Computed values

## CsCuBr3 (I4/mcm)
HSEsol results
formation energy: -1.04 eV/atom

## orthorhombic AlF3 (Cmmm), compare: structure
RPBE results
volume in RPBE: 13.41 Å³ per atom
formation energy in RPBE: -3.368 eV per atom
measured: AlF3 (R-3c): volume 10.92 Å³/atom (diffraction), formation enthalpy -1504 kJ/mol, or -3.897 eV/atom (298 K)